Simulation summary

- ReTe2 (space group Pa-3): DFT-r2SCAN (remark: doubtful: it includes the strain energy of another functional's geometry) energy relative to the trigonal prismatic (2H) structure 47.33 meV/atom
- Co1 Ni3 Pt4 (space group P4mm): PET-OMat-S (machine-learned potential) volume 13.4 Å³ per atom
- O2 Pb1 Sn1 Sr6 (space group Fm$\bar{3}$m): SevenNet-0 (machine-learned potential) lowest optical phonon at the zone centre (negative if imaginary) 38.21 cm⁻¹
- Pd1 Ru1 Si4 (space group R$\bar{3}$m): DFT-PBEsol energy of formation -0.35 eV per atom
- C2 Si1 Ta1 (space group P6$_3$mc): PET-MAD-S 1.6 (machine-learned potential) elastic constant C44 76.81 GPa
- Hf1 N3 V1 Zr1 (space group Imm2), -2% biaxial strain in the (001) plane: DFT-PBEsol volume 10.5 Å³ per atom
- Ca2TiSnO6 (space group P4mm): DFT-HSE06 calculated band gap 3.69 eV
- Co2 Ni2 Pd1 Pt1 (space group P3m1): r2SCAN+rVV10 density of states within about 0.2 eV of the Fermi level 1.006 states/eV per atom, spin polarisation near the Fermi level -71.14 %, largest spin moment on one atom 2.097 μB
- C1 Hf1 N1 Zr1 (space group P2/m), started as P2/m (form 2): DFT-PBEsol energy of formation -1.53 eV per atom
- Mg3 O4 Zn1 (space group Cmmm), -3% biaxial strain in the (001) plane: PBEsol+D3(BJ) energy relative to the unstrained cell 21.00 meV/atom, mean in-plane stress, positive in tension -12.41 GPa
- Ga6TeS2Se3 (space group P321), -2.4% biaxial strain in the (0001) plane: HSE06@PBE calculated smallest direct gap 2.263 eV
- Mn1 Si2 (space group I4/mcm): revTPSS calculated band gap 0.00 eV
- Ga2 P1 Sb1 (space group R3m), on the lattice of Ga2AsSb: DFT-PBEsol density of states within about 0.2 eV of the Fermi level 0.049 states/eV per atom
- Al1 Cl4 Cu1 (space group P2/m): HSEsol calculated smallest direct gap 3.601 eV [lab value: Al1 Cl4 Cu1 (P-42c): optical gap = 4.39 eV (powder, diffuse reflectance)]
- Ti4O5 (space group I4/m): DFT-PBE energy of formation -2.68 eV per atom
- In2 N4 Sc1 Y1 (space group Cm): SevenNet-l3i5 (machine-learned potential) energy relative to the C2/m order 23.42 meV/atom